Calculated properties

compound  space group  case  method  remark  result  experiment
Sn3SeTe2  P-3m1, #164  -2.25% biaxial strain in the (0001) plane  PET-OMAD-S (machine-learned potential)  without LO-TO splitting  top zone-centre optical mode 136 cm⁻¹  -
Al2GaP3  Cc  +3% biaxial strain in the (001) plane  GW (G0W0@PBE)  -  theoretical min. direct gap 2.416 eV  -
ordered Cd0.5Zn0.5S  P-4m2, #115  -  PBE  -  hole effective mass (harmonic mean over directions) 0.328 m0  -
Nowotny–Juza LiZnN  -  -  GW (G0W0@PBE)  -  theoretical min. direct gap 1.460 eV  band gap = 1.98 eV (photoacoustic spectroscopy)
CsGaS2-mC16  C2/c  -1% uniaxial strain along [010]  PBE  -  longest S–neighbour distance in the first coordination sphere 2.327 angstrom; average transverse strain 0.273 %  -
Hf2ZrTiO8  P-4m2, #115  -  LDA  without LO-TO splitting  top zone-centre optical mode 687 cm⁻¹  -
Sc4Y3N7  C2/m  -  r²SCAN  -  volume 13 Å^3/atom  -
LuYO3  P3m1  -  PBE  -  volume 13 Å^3/atom  -